Calculated properties

nickel orthosilicate spinel, FM ordering by GGA-PBEsol -> largest spin moment on one atom 1.552 μB [measured: Ni2SiO4 (Pnma): ordered moment = 2.08 μB (for Ni, the larger of two sites' moments, at 2 K, by neutron diffraction, on a powder)]
dysprosium tantalate (P2/c, No. 13), uniaxial [010] strain of -3% by SCAN (remark: not the ground state) -> largest spin moment on one atom 4.909 μB
ilmenite-type manganese metastannate, +3% (0001) biaxial strain, out-of-plane dimension fixed by GGA-PBE -> largest spin moment on one atom 4.461 μB, energy relative to the unstrained cell 23.58 meV/atom, mean in-plane stress, positive in tension 9.848 GPa
MgNi2O4 (Fd-3m) by GGA-PBEsol -> largest spin moment on one atom 0.747 μB
CoSbO₄ (I4̄m2, No. 119), (100) in-plane biaxial strain of -1.6% by GGA-PBEsol (remark: doubtful) -> largest spin moment on one atom 0.900 μB
SrNi2Ge2O7 (Cmcm) by PBE+U -> largest spin moment on one atom 1.810 μB
Hg₂MnAs₂O₉ (I4cm, No. 108) by r²SCAN -> largest spin moment on one atom 2.550 μB
manganese aluminate spinel by LDA (remark: not the ground state) -> largest spin moment on one atom 4.439 μB [measured: ordered moment = 3.7 μB (spinel, for Mn, neutron diffraction)]